Q: What does PET-OMat-S (machine-learned potential) give for intermetallic Ta$_4$Co$_3$Ir$_3$Al$_6$ in C2, monoclinic (remark: without LO-TO splitting)?
A: The top zone-centre optical mode is 383 cm^-1.

Q: What does PET-MAD-S 1.6 (machine-learned potential) give for tetragonal Ca2HFBr2 in P-4m2 (remark: doubtful: it relaxed to a cell whose proportions differ from the given one's by over 8%; without LO-TO splitting)?
A: The top zone-centre optical mode is 949 cm^-1.

Task: estimate the BEEF-vdW result for Al2Ga2SSe5 in P-3m1 (remark: without LO-TO splitting).
Answer: top zone-centre optical mode 378 cm^-1

Q: What does PBEsol give for orthorhombic indium tungstate ((001) biaxial strain, ε = -1.5%) (remark: without LO-TO splitting)?
A: The top zone-centre optical mode is 1016 cm^-1.

Task: estimate the PBEsol result for intermetallic Ag$_7$Al in Pmmm, orthorhombic (remark: without LO-TO splitting).
Answer: top zone-centre optical mode 225 cm^-1

When unstrained InSe (P63/mmc) is measured, the highest zone-centre phonon is 227 cm⁻¹ (micro-Raman at room temperature).
Task: estimate the rev-vdW-DF2 result for β-InSe in P63/mmc (-1% biaxial strain in the (0001) plane) (remark: without LO-TO splitting).
Answer: top zone-centre optical mode 223 cm^-1

Q: What does HSE06+D3(BJ) give for C$_{32}$H$_{34}$N$_2$O$_2$S$_2$ in P$\bar{1}$, triclinic (under an applied pressure of 3 GPa) (remark: doubtful: the cell isn't fully relaxed; without LO-TO splitting)?
A: The top zone-centre optical mode is 3286 cm^-1.

Task: estimate the PBEsol result for intermetallic AuPb in P2$_1$/m, monoclinic (remark: without LO-TO splitting).
Answer: top zone-centre optical mode 109 cm^-1

Q: What does GFN1-xTB (tight binding) give for Ga$_3$AlNP$_3$ in Pmm2, orthorhombic (remark: without LO-TO splitting)?
A: The top zone-centre optical mode is 408 cm^-1.

Task: estimate the PET-OMat-S (machine-learned potential) result for Sn2Cd3Se3Te2 in R3m (remark: without LO-TO splitting).
Answer: top zone-centre optical mode 161 cm^-1

Task: estimate the PBEsol result for Ti3Ag2 in I4/mmm (remark: without LO-TO splitting).
Answer: top zone-centre optical mode 287 cm^-1

Q: What does PET-OMat-S (machine-learned potential) give for TaMo$_2$Si$_3$C$_6$ in P3m1, trigonal (remark: without LO-TO splitting)?
A: The top zone-centre optical mode is 753 cm^-1.

Task: estimate the MACE-MPA-0 (machine-learned potential) result for Sr$_3$Mn$_2$O$_5$ (strontium manganese oxide) in Immm, orthorhombic (remark: without LO-TO splitting).
Answer: top zone-centre optical mode 469 cm^-1

Task: estimate the PET-OMat-S (machine-learned potential) result for YInTi$_2$O$_7$ (yttrium indium titanium oxide) in Imma, orthorhombic (remark: without LO-TO splitting).
Answer: top zone-centre optical mode 774 cm^-1

Task: estimate the SevenNet-l3i5 (machine-learned potential) result for V$_3$Al$_2$C$_2$N$_3$ in R3m, rhombohedral (remark: without LO-TO splitting).
Answer: top zone-centre optical mode 872 cm^-1

Task: estimate the PBEsol result for intermetallic IrNi$_2$Cu$_2$Al$_5$ in P4mm, tetragonal (remark: without LO-TO splitting).
Answer: top zone-centre optical mode 410 cm^-1